First-principles data

According to LDA+SOC, W3NbS8 in P-6m2 (-1.5% biaxial strain in the (0001) plane) (remark: doubtful) has a N(E) within ~0.4 eV of EF of 0.193 states/eV per atom.
According to DFT-PBEsol, ordered InP₀.₂₅As₀.₂₅Sb₀.₅ in Cm, no. 8 (+2% biaxial strain parallel to (001)) has a longest In–X distance (X = first-shell neighbor) of 2.858 Å and an out-of-plane strain ε⊥ for the (001) orientation of -1.909 %.
According to DFT-PBEsol, C₂Mo in P6₂22, no. 180 has a N(E) within ~0.2 eV of EF of 0.340 states/eV per atom.
According to DFT-PBE, C₆DyFe₁₂ in R3̄m, no. 166 has an atomic volume of 9.4 Å³/atom.
At the DFT (LDA) level, WSSe in P-6m2 (remark: doubtful) shows an electron band mass of 0.46 m₀.
At the HSE06@PBE level, ordered Ge₀.₇₅Si₀.₂₅O₂ in P2/m, no. 10 (+1.6% biaxial strain parallel to (010)) shows a calculated band-gap energy of 3.81 eV.
At the DFT-PBE level, Br₁₂Cs₄GaNb in R3̄m, no. 166 (+1% uniaxial deformation along [11̄00]) shows a strain-induced change in total energy of 0.078 meV atom⁻¹ and a uniaxial stress (tension positive) of 0.086 GPa.
According to LAK, Os₂Zr in P6₃/mmc, no. 194 (-2.4% biaxial strain parallel to (0001)) has a N(E) within ~0.4 eV of EF of 0.754 states/eV per atom.
According to DFT-PBE, Ge₂WZr in P6̄m2, no. 187 has a mass per unit volume of 9.277 g/cm³, a ⟨dNN⟩ of 2.592 Å, a unit-cell parameter a of 3.961 Å, a c of 5.536 Å and an average of the 7 shortest interatomic distances from the Ge site of 2.652 Å.
At the DFT-r2SCAN level, GaMn₃ in Pm3̄n, no. 223 (+1% uniaxial deformation along [111]) (remark: doubtful) shows an atomic volume of 15.4 Å³/atom.
According to DFT-r2SCAN, Ni2Cu3 in C2/m (-3% uniaxial strain along [100], other dimensions held) has a strain-induced change in total energy of 11.24 meV atom⁻¹ and a uniaxial stress (tension positive) of -11.27 GPa.
According to DFT-PBE, B₂InN₇Sc₄ in Cm, no. 8 has an E_form of -0.96 eV per atom.
At the vdW-DF-cx level, Hg2SeTe in Pmmm shows a N(E) within ~0.4 eV of EF of 0.469 states/eV per atom.
At the PBE+D3 level, CaMg₂Sb₂ in P3̄m1, no. 164 shows a hole effective mass (harmonic mean over directions) of 0.191 m₀.
At the WC level, Ga3AlP4 in P3m1 shows an electron band mass of 0.28 m₀.
At the DFT-r2SCAN level, ordered Si₀.₅Ge₀.₅ in P6₃/mmc, no. 194 (remark: doubtful) shows a N(E) within ~0.2 eV of EF of 0.312 states/eV per atom.
According to PET-OMat-S (machine-learned potential), mercuric sulfide (HgS) in Cmc2₁, no. 36 has an atomic volume of 27.0 Å³/atom. Experiment gives HgS (F-43m) a volume of 25.05 Å³/atom (diffraction).
At the DFT-PBEsol level, BaO₂PSb in P4/mmm, no. 123 shows an atomic volume of 18.2 Å³/atom.
At the DFT-r2SCAN level, KO₆Pb₂Sc in Amm2, no. 38 (P = 12 GPa) shows a unit-cell parameter a of 8.234 Å, a b-axis lattice constant of 5.739 Å, a c of 5.859 Å, a mass per unit volume of 7.130 g/cm³, a ⟨dNN⟩ of 2.118 Å and a min. Pb–1NN distance of 2.052 Å.
According to SCAN, SnCdO2 in P4/nmm (on the lattice of SnGeO2) (remark: doubtful) has a N(E) within ~0.2 eV of EF of 0.120 states/eV per atom.
At the SevenNet-0 (machine-learned potential) level, 3R-silver indium oxide shows a lowest q = 0 optical phonon frequency ν_opt (minus sign if imaginary) of 70.97 cm^-1.
According to DFT-r2SCAN, Cd5ZnSe6 in C2/m has a mean distance between the Se site and its first-shell neighbors of 2.804 Å.
According to RPBE, InSi2VO8 in I-4m2 has an E_form of -1.95 eV per atom.
According to DFT-PBEsol, Co₄MoNb in F4̄3m, no. 216 has a mass per unit volume of 9.894 g/cm³, a ⟨dNN⟩ of 2.458 Å, a unit-cell parameter a of 6.581 Å and an average of the 16 shortest interatomic distances from the Mo site of 2.758 Å.
According to WC, NbO₄Sb in Cmmm, no. 65 has a calculated band-gap energy of 0.29 eV. In experiments on NbO4Sb (Pna21), the band gap is 3.12 eV (powder).
At the DFT-r2SCAN level, ordered Zr₀.₅Ti₀.₅TaSi in Amm2, no. 38 (P = 6 GPa) shows a N(E) within ~0.2 eV of EF of 0.724 states/eV per atom.
According to DFT-PBEsol, ordered GaAs₀.₂Sb₀.₈ in R3m, no. 160 ((101̄0) in-plane biaxial strain of +2%, no out-of-plane cell relaxation) has a ⟨dNN⟩ of 2.610 Å, a min. As–1NN distance of 2.491 Å and a longest As–X distance (X = first-shell neighbor) of 2.604 Å.
At the GFN1-xTB (tight binding) level, SnGe3 in P-4m2 (P-4m2 order) shows an atomic volume of 26.1 Å³/atom.
At the PBE+U level, GdMn4Fe2Sn6 in Cmm2 shows an atomic volume of 18.0 Å³/atom.
At the DFT-PBE level, ordered Mg₀.₂₅Cd₀.₂₅Zn₀.₅S in Pm, no. 6 (-1.5% biaxial strain parallel to (001)) shows an atomic volume of 21.9 Å³/atom.
According to PET-OMAD-S (machine-learned potential), YScGa2N4 in Cm has an atomic volume of 11.4 Å³/atom.
According to PET-OMat-S (machine-learned potential), InN₃ScY in C2/m, no. 12 has an E_form of -1.13 eV per atom.